1. ordered Cd0.2Hg0.8S (R3m): PET-MAD-S 1.6+D3(BJ) (machine-learned potential) ΔHf -0.38 eV per atom
2. FeHS2 (Cmcm): DFT (PBEsol) (remark: doubtful) ΔHf -0.30 eV per atom
3. MgSb2Si (Pna2_1): DFT (PBE) ΔHf -0.04 eV per atom
4. CTiW (R3m): DFT (PBE) ΔHf -0.40 eV per atom
5. LuPt4Zr (F-43m): DFT (PBE) (remark: doubtful: it includes the strain energy of another functional's geometry) ΔHf -0.88 eV per atom
6. rock-salt vanadium mononitride: DFT (PBEsol) (remark: doubtful: it includes the strain energy of another functional's geometry) ΔHf -1.20 eV per atom; vs experimental value: formation enthalpy -217.3 kJ/mol (B1)
7. O8W3 (Cmmm): MS2 (remark: doubtful: it includes the strain energy of another functional's geometry) ΔHf -2.10 eV per atom; vs experimental value: O8W3 (monoclinic): formation enthalpy -2274 kJ/mol (298 K)
8. CdZnO2 (P-6m2): DFT (r2SCAN) ΔHf -1.28 eV per atom
9. CaO6SrTi2 (P4/mmm): PW91 (remark: doubtful: it includes the strain energy of another functional's geometry) ΔHf -3.28 eV per atom
10. C2GeMn6Sn (P4/mmm): DFT (PBE) (remark: doubtful: it includes the strain energy of another functional's geometry) ΔHf -0.02 eV per atom
11. AlBNSb (P3m1): DFT-LDA ΔHf -0.13 eV per atom
12. orthorhombic perovskite potassium niobium oxide: MACE-MPA-0 (machine-learned potential) ΔHf -2.60 eV per atom; vs experimental value: formation enthalpy -1336 kJ/mol, or -2.769 eV/atom (orthorhombic perovskite, powder, 298 K, oxide melt solution calorimetry with thermochemical cycle)
13. In2AlSbAs2 (P3m1): PET-OMAD-S (machine-learned potential) ΔHf -0.18 eV per atom
14. BaCaO6Zr2 (Pmm2): DFT (r2SCAN) (remark: doubtful: it includes the strain energy of another functional's geometry) ΔHf -3.56 eV per atom
15. As2Sb2SeTe5 (Cm): DFT-LDA ΔHf -0.02 eV per atom
16. Cd2S4SeZn3 (R3m): PET-OMat-S (machine-learned potential) ΔHf -0.70 eV per atom
17. GeSi11 (P3m1): DFT-LDA ΔHf 0.00 eV per atom
18. Au4LaO8Rb (I-4): MACE-MPA-0 (machine-learned potential) ΔHf -1.08 eV per atom
19. AlInN4Sc2 (I-4m2): revTPSS (remark: doubtful: it includes the strain energy of another functional's geometry) ΔHf -1.14 eV per atom
20. Hf3NbO8 (I-42m): SevenNet-l3i5 (machine-learned potential) ΔHf -3.17 eV per atom
21. AgInTi2 (P4mm): DFT (PBE) (remark: doubtful: it includes the strain energy of another functional's geometry) ΔHf 0.01 eV per atom
22. Fe3Co2Mn (P-3m1): optB86b-vdW (remark: doubtful: it includes the strain energy of another functional's geometry) ΔHf 0.05 eV per atom
23. Si11Sn (P3m1): SevenNet-l3i5 (machine-learned potential) ΔHf 0.09 eV per atom
24. Cd2MgO3 (Cmc2_1): DFT (PBE) ΔHf -1.69 eV per atom